Experiment gives Ag (P63/mmc) a volume of 17.81 Å³/atom (diffraction). According to PBE, hcp Ag [P63/mmc] (started as hcp) has a volume of 18 Å^3/atom. According to rSCAN, monoclinic NbTaN2 [C2/m] has a calculated bandgap of 0.0 eV. According to LDA, rhombohedral SnSi4C5 [R3m] has a volume of 11 Å^3/atom. According to PBE, rhombohedral Ru4Mn2NbTa [R-3m] (-3% biaxial strain in the (0001) plane, other dimensions held) has a D(E) averaged from about 0.2 eV below to about 0.2 eV above E_F of 0.727 states/eV per atom, a spin polarisation in the vicinity of the Fermi level of 66.12 %, a highest spin moment of any atom of 3.340 Bohr magnetons, an energy difference ΔE with respect to the unstrained lattice of 48.65 meV atom⁻¹ and a mean biaxial stress (tension positive) of -18.60 GPa. At the PBE level, trigonal potassium aluminum molybdate [P-3m1] (+2.4% biaxial strain in the (0001) plane) shows a relative change in the (0001) interplanar spacing of -1.935 %. According to r2SCAN, monoclinic V2CoSe4 [C2/m] has a minimum first-shell coordination distance d_min of Co of 2.408 Å and a maximum first-shell bond length around cobalt of 2.457 Å. According to PBE, orthorhombic aluminum niobate [Imm2] (+3% biaxial strain in the (001) plane) (remark: doubtful) has a hole conductivity effective mass (directional harmonic mean) of 3.288 mₑ. At the PET-MAD-S 1.6 (machine-learned potential) level, cubic perovskite strontium zirconate (remark: without LO-TO splitting) shows a highest optical phonon frequency at Γ of 557 cm^-1.